Ge2NbNi3 in No. 194
functional: MACE-MPA-0 (machine-learned potential)
mean atomic volume: 13 Å^3/atom

Ti2Co3NiSiGe3 in P1, +2% uniaxial strain along [100]
functional: r2SCAN
lattice constant a: 5.283 angstrom
lattice parameter b: 5.172 angstrom
length of lattice vector c: 5.623 angstrom
theoretical density: 7.066 g/cc
average nearest-neighbor distance: 2.343 angstrom
distance from titanium to the closest atom in its first coordination shell: 2.784 angstrom

Cl4Si in No. 217
functional: r2SCAN+D3(BJ)
conduction-band effective mass: 0.78 m0

Ge2H6O2S in No. 63, -2.25% uniaxial strain parallel to [010]
functional: MS0
conduction-band effective mass: 0.80 m0

CH3N3O2Se in No. 2, (010) in-plane biaxial strain of +1.6%
functional: HSE06+D3
largest C–ligand distance in the first coordination shell: 1.089 angstrom

Ge5NiPt4Ti5 in No. 160
functional: revTPSS
directionally averaged hole effective mass (harmonic mean): 0.811 m0

SrPdPO6 in P312
functional: SevenNet-0 (machine-learned potential)
bulk elastic modulus: 100 GPa

As2S2Se in R3m, +1% biaxial strain in the (0001) plane
functional: rev-vdW-DF2
E(ε) − E(0): 1.669 meV/atom
mean biaxial stress (tension positive): 1.276 GPa

BeCd5S6 in P3m1
functional: SevenNet-l3i5 (machine-learned potential)
mean atomic volume: 24 Å^3/atom

GaMg5Mn2 in No. 55
functional: r2SCAN+rVV10
mean atomic volume: 19 Å^3/atom

Co2MnPb in No. 225, +1.5% uniaxial strain parallel to [001]
functional: MS-B86bl
mean atomic volume: 14 Å^3/atom

HfSe6Ti2 in No. 12, (001) biaxial strain, ε∥ = -2.4%, ε⊥ = 0
functional: PBEsol
density of states N(E) averaged over approximately EF ± 0.2 eV: 0.500 states/eV per atom
E(ε) − E(0): 12.26 meV/atom
mean biaxial stress (tension positive): -3.506 GPa

CuInTe2 in I-42d, +2% biaxial strain in the (001) plane
functional: PBEsol
mean atomic volume: 30 Å^3/atom
observed: unstrained CuInTe2 (I-42d): volume = 29.33 Å³/atom (diffraction)

SSeW in No. 156, (0001) in-plane biaxial strain of -0.75%
functional: rev-vdW-DF2
E(ε) − E(0): 1.851 meV/atom
mean biaxial stress (tension positive): -1.964 GPa

MnS6Y2Zr in No. 146, (10-10) in-plane biaxial strain of -1.6%
functional: r2SCAN
largest on-site spin moment: 4.391 Bohr magnetons
E(ε) − E(0): 3.678 meV/atom
mean biaxial stress (tension positive): -1.563 GPa

Cd2ZnSSe2 in Cmc21, +2.4% uniaxial strain along [100]
functional: r2SCAN
mean atomic volume: 26 Å^3/atom

Ag2CuInS4 in No. 40
functional: PET-OMat-S (machine-learned potential)
Voigt–Reuss–Hill shear modulus: 11.24 GPa
Young's modulus (Voigt–Reuss–Hill average): 31.74 GPa
highest Γ-point phonon frequency of the simulation cell: 293.9 cm-1
energy per atom referenced to the I-4 atomic arrangement: 14.05 meV/atom
ν (Hill average): 0.412
aggregate compressional wave velocity VP: 3.945 km s⁻¹

FIK in No. 139
functional: PET-MAD-S 1.6 (machine-learned potential)
mean atomic volume: 28 Å^3/atom

C6F4I2 in No. 14, (001) in-plane biaxial strain of +2%
functional: r2SCAN+D3(BJ)
mean atomic volume: 18 Å^3/atom
observed: unstrained C6F4I2 (P21/c): volume = 17.39 Å³/atom (180 K, diffraction)

C5H5NO3S in No. 14
functional: rVV10
calculated minimum direct energy gap: 2.674 eV

Mo2Se6Ti in No. 156, shear strain of +3.6% between the [1-100] and [11-20] directions
functional: rev-vdW-DF2
remark: doubtful: the average over energy may be far from the value at the Fermi level itself, and can even change the other way
density of states N(E) averaged over approximately EF ± 0.2 eV: 0.192 states/eV per atom

AsMnORh in No. 59, udud magnetic order
functional: r2SCAN
magnetization M: 0.0 μB per atom

Cu9In2Ge in P4/mmm
functional: HISS
mean atomic volume: 14 Å^3/atom

In2MnS2Se2 in No. 5, parallel spin alignment
functional: PBEsol
magnetization M: 0.7 μB per atom

AgCdY2 in No. 123, (001) in-plane biaxial strain of +1.2%
functional: PBEsol
density of states N(E) averaged over approximately EF ± 0.2 eV: 0.973 states/eV per atom
average electron speed at the Fermi level: 2.825 10⁵ m/s
mean biaxial stress (tension positive): 0.938 GPa

Ti5Zr in No. 38
functional: r2SCAN
E_form: 0.0 eV per atom

Co4NiRh3 in No. 6
functional: r2SCAN
magnetization M: 1.4 μB per atom

HfTi3Co2Au2 in Cm, at 15 GPa
functional: PBEsol
remark: doubtful: it relaxed to a cell whose proportions differ from the given one's by over 8%
density of states N(E) averaged over approximately EF ± 0.4 eV: 0.855 states/eV per atom

coesite (O2Si), (010) in-plane biaxial strain of +1.6%
functional: HSE06
mean atomic volume: 12 Å^3/atom
observed: unstrained O2Si (C2/c): volume = 11.39 Å³/atom (diffraction)

ZnGa3 in Cmmm
functional: RPA@r2SCAN
remark: doubtful: it includes the strain energy of another functional's geometry
E_form: 0.1 eV per atom

MoN5Zr4 in No. 166
functional: r2SCAN
mean atomic volume: 12 Å^3/atom

bcc Fe in No. 229, (110) in-plane biaxial strain of +1%
functional: PBEsol
theoretical density: 8.485 g/cc
average nearest-neighbor distance: 2.407 angstrom
distance from iron to the closest atom in its first coordination shell: 2.407 angstrom
largest Fe–ligand distance in the first coordination shell: 2.436 angstrom
εzz (z normal to the (110) plane): -0.762 %
observed: unstrained Fe (Im-3m): density = 7870 kg/m³ (at STP)